DFT results

Q: What does SevenNet-0 (machine-learned potential) give for Ta3Cu2 [I4/mmm]?
A: The formation energy from the elements is 0.03 eV per atom.

Task: estimate the SevenNet-l3i5 (machine-learned potential) result for Ca2Pd3As [R-3m].
Answer: softest optical mode frequency at q = 0 (negative if unstable) 49.85 1/cm

Q: What does PET-MAD-S 1.6 (machine-learned potential) give for alpha-germanium(II) telluride [R3m]?
A: The atomic volume is 27.8 Å³/atom.
Experiment gives GeTe (Fm-3m) a volume of 26.81 Å³/atom (diffraction).

Task: estimate the optPBE-vdW result for Ti3Cu3SiGe2 [P-62m].
Answer: atomic volume 14.6 Å³/atom

Q: What does DFT-PBEsol give for HfTaNb2C4 [Cmmm]?
A: The DOS near E_F (about ±0.2 eV) is 0.332 states/eV per atom, the G_VRH is 218.1 GPa, the Hill-averaged Young's modulus is 529.5 GPa, the Voigt-Reuss-Hill Poisson ratio ν_VRH is 0.214, the longitudinal wave velocity of the polycrystalline aggregate is 7.404 km s⁻¹ and the polycrystalline shear wave velocity is 4.465 km s⁻¹.

Task: estimate the PET-OMAD-S (machine-learned potential) result for ZnGa2GeN4 [Pmm2].
Answer: formation energy from the elements -0.41 eV per atom

Task: estimate the SevenNet-0 (machine-learned potential) result for Y2ScAlO6 [C2/m].
Answer: G_VRH 66.04 GPa, Hill-averaged Young's modulus 175.0 GPa, Γ-point frequency of the computational cell's topmost phonon branch 693.8 1/cm, Voigt-Reuss-Hill Poisson ratio ν_VRH 0.325, longitudinal wave velocity of the polycrystalline aggregate 7.174 km s⁻¹ and polycrystalline shear wave velocity 3.655 km s⁻¹

Task: estimate the rVV10 result for FrRb2Ag3P2 [R-3m].
Answer: atomic volume 30.0 Å³/atom

Task: estimate the DFT-r2SCAN result for Ta2W3C2N3 [P3m1].
Answer: calculated density 15.41 g/cm³, mean NN distance 2.184 Å, lattice parameter a 2.920 Å, lattice constant c 14.29 Å and average nearest-neighbor distance at the 6-coordinate Ta site 2.256 Å

Q: What does LDA (VWN) give for InGaSSe [P63mc]?
A: The calculated minimum direct band gap is 0.616 eV.

Task: estimate the DFT-HSE06 result for PbAs2O6 [P-31m].
Answer: calculated VBM–CBM gap 3.55 eV

Task: estimate the DFT-PBEsol result for Sr4Ag3AuP2Sb2 [Imm2].
Answer: B_0 56 GPa

Q: What does PBEsol+SOC give for CrRh2 [P63/mmc]?
A: The calculated VBM–CBM gap is 0.00 eV.

Q: What does BLYP+D4+SOC give for FrLi3S2 [P-3m1]?
A: The formation energy from the elements is -1.26 eV per atom.

Task: estimate the TM result for BaPdGa3 [I4mm].
Answer: formation energy from the elements -0.56 eV per atom

Q: What does DFT-HSE06 give for Na2LiGaI4 [I4/mmm]?
A: The atomic volume is 33.2 Å³/atom.